Calculated properties

At the r²SCAN0 level, zinc selenite (No. 61) shows a lattice parameter a of 6.181 Å, a cell parameter along the b axis of 11.929 Å and a unit-cell parameter c of 7.239 Å. As measured, ZnSeO3 (Pbca) has a = 6.225, b = 11.976, c = 7.188 Å (diffraction, on the paper's own axes). At the DFT (r2SCAN) level, A15 Mo3Al (Pm-3n) shows a formation energy of -0.26 eV/atom. At the DFT (r2SCAN) level, MgTa2O6 (P42/mnm) (remark: of the electrons alone, at long wavelengths) shows an index of refraction (n) of 2.16 and a birefringence δ of 0.0976. As measured, it has a refractive index of 2.07 (in the basal plane, direct focusing in a polarizing microscope). According to evGW0, RbSn2Br5 (I4/mcm) (on the r2SCAN+rVV10 structure) has a calculated direct band gap of 4.35 eV. Experiment gives it an optical gap of 3.08 eV (powder, 295 K, diffuse reflectance). According to DFT (PBE), Ga2EuSe4 (No. 70) has a lattice parameter a of 12.935 Å, a cell parameter along the b axis of 21.487 Å and a unit-cell parameter c of 21.761 Å. When it is measured, a = 12.736, b = 21.336, c = 21.579 Å (diffraction, on the paper's own axes). At the vdW-DF-cx level, lithium azide (No. 12) shows a bulk elastic modulus of 35 GPa. Experimentally, it has a bulk modulus of 19.1 GPa (equation of state). According to r²SCAN+rVV10, ZnEu2Ge2OS6 (No. 113) has a spin contribution to the Eu magnetic moment of 6.79 μB. At the BLYP level, CdTl4I6 (No. 128) (remark: it relaxed far from the starting structure) shows a lattice parameter a of 10.190 Å and a unit-cell parameter c of 10.407 Å. When it is measured, a = 9.222, c = 9.603 Å (diffraction). At the DFT (PBEsol) level, rock-salt RbH (Fm-3m) shows a cell volume per atom of 26.1 Å3/atom. In experiments on it, the volume is 27.35 Å³/atom (298 K, diffraction). At the QSGW level, cubic double perovskite barium zinc tungstate (r2SCAN-optimized structure) shows a calculated bandgap energy of 5.83 eV. At the r²SCAN+D3 level, B1 rubidium chloride shows an elastic constant C33 of 44.8 GPa, an elastic constant C44 of 4.5 GPa and an elastic constant C66 of 4.5 GPa. Experimentally, it has a C44 of 4.7 GPa (cubic, 298 K). At the hybrid DFT (HSE06) level, monazite-type strontium selenate (r2SCAN-optimized structure) shows a calculated bandgap energy of 5.97 eV. According to B3LYP, Tb2Ba3P4S16 (No. 60) has a cell volume per atom of 27.3 Å3/atom. In experiments on Tb2Ba3P4S16 (Pbcn), the volume is 24.74 Å³/atom (293 K, diffraction). At the B3LYP level, PdIn (Pm-3m) shows a lattice parameter a of 3.331 Å. In experiments on PdIn (Pm-3m), a = 3.25 Å (B2). According to hybrid DFT (HSE06), beryllium aluminate (No. 62) has a cell volume per atom of 8.1 Å3/atom. Experimentally, it has a volume of 8.14 Å³/atom (diffraction). According to DFT-LDA, bcc chromium has a magnetic moment per atom of 0.00 μB per atom. At the PBE+D3 level, Cu3Au-type Cu3Pt shows a cell volume per atom of 12.4 Å3/atom. At the DFT (r2SCAN) level, InNaTe2 (No. 140) shows a lattice parameter a of 8.386 Å. In experiments on it, a = 8.33, c = 7.27 Å (diffraction). At the revPBE+D3 level, BaCuB2O5 (C2) (remark: in its own antiferromagnetic order) shows a magnetic moment per atom of 0.00 μB per atom. According to DFT (PBE), Fe2Ca3Si3O12 garnet has a polycrystalline shear modulus G of 74.5 GPa, an E_iso of 189 GPa, a ν_iso of 0.266, an elastic constant C11 of 241 GPa, an elastic constant C12 of 81.7 GPa and an elastic constant C13 of 81.7 GPa. Experimentally, Fe2Ca3Si3O12 (Ia-3d) has a shear modulus of 90 GPa (andradite garnet), a C11 of 289 GPa (andradite, garnet, single crystal, 298 K, 96 mol% andradite) and a C12 of 92 GPa (andradite, garnet, single crystal, 298 K, 96 mol% andradite). According to r²SCAN0, L21 MnRh2Ge has a formation energy of -0.87 eV/atom. At the rev-vdW-DF2 level, pyrite-type platinum diarsenide shows a vL of 4.95 km/s, a shear wave velocity of 2.88 km/s and a Debye temperature of 358 K. Experimentally, it has a Debye temperature of 325 K (approximate). According to rev-vdW-DF2, niobium iron antimonide (No. 216) has a formation energy of -0.35 eV/atom. At the r²SCAN0 level, TlHgCl3 (Pnma) (on the r2SCAN+rVV10 structure) shows a calculated direct band gap of 4.40 eV. When it is measured, the band gap is 2.74 eV (single crystal, 292 K, optical absorption edge).